First-principles data

According to r²SCAN, Cu2MnTe3 (space group P21/m) has a formation energy from the elements of -0.2 eV/atom.
According to r²SCAN, ScInS3 (space group I41md) has a formation energy from the elements of -1.5 eV/atom.
According to r²SCAN, fcc Y (space group Fm-3m) (no spin) has a formation energy from the elements of 0.1 eV/atom.
At the r2SCAN+U level, SrNiO3 (space group P6322) shows a formation energy from the elements of -1.8 eV/atom.
At the r2SCAN+rVV10 level, Tl3BiTe2 (space group I4/mmm) shows a formation energy from the elements of -0.1 eV/atom.
At the r²SCAN level, Al32F (space group P-43m) (non-spin-polarized) shows a formation energy from the elements of -0.1 eV/atom.
According to r2SCAN+rVV10, MnSb3C8N8H20F24 (space group P1) has a formation energy from the elements of -1.2 eV/atom.
According to r²SCAN, Ti6SnBi (space group Amm2) has a formation energy from the elements of -0.2 eV/atom.
According to r²SCAN, FePt5Ga2 (space group Cmmm) has a formation energy from the elements of -0.5 eV/atom.
According to r²SCAN, Ni3Pt4Al (space group I4/mmm) has a formation energy from the elements of -0.4 eV/atom.
According to GGA-PBEsol, Ta5B6 (space group Cmmm) has a formation energy from the elements of -0.9 eV/atom.
According to r²SCAN, ZnRu2O6 (space group P42/mnm) has a formation energy from the elements of -1.2 eV/atom.
According to r2SCAN+rVV10, L12 PaIr3 has a formation energy from the elements of -0.9 eV/atom.
According to GGA-PBEsol, TiTa8 (space group I4/mmm) has a formation energy from the elements of 0.0 eV/atom.
According to r²SCAN, UIr (space group Cmcm) has a formation energy from the elements of -0.7 eV/atom.
At the r²SCAN level, γ-Cu5Zn8 shows a formation energy from the elements of -0.1 eV/atom. Experimentally, it has a formation enthalpy of -158 kJ/mol (298 K).
At the r2SCAN+rVV10 level, Ta2Mo3Si (space group P63/mmc) shows a formation energy from the elements of -0.2 eV/atom.
According to r2SCAN+rVV10, ScAl2Ge (space group P4/mmm) has a formation energy from the elements of -0.4 eV/atom.
According to r²SCAN, MnCo5Ga2 (space group P4/mmm) has a formation energy from the elements of -0.2 eV/atom.
According to r2SCAN+rVV10, ErSF (space group P4/nmm) has a formation energy from the elements of -3.4 eV/atom.
At the r²SCAN level, Y3Rh (space group Pnma) shows a formation energy from the elements of -0.5 eV/atom.
According to r²SCAN, Zn2Te3O8 (space group C2/c) has a formation energy from the elements of -1.3 eV/atom. When it is measured, the formation enthalpy is -1722 kJ/mol (powder, 298.15 K, acid-solution calorimetry in 5 N HCl).
According to r2SCAN+rVV10, Pb4CrSn11Te16 (space group I4/mmm) has a formation energy from the elements of -0.3 eV/atom.
At the r2SCAN0 level, Ba23Sr8CdO32 (space group P4/mmm) shows a formation energy from the elements of -2.7 eV/atom.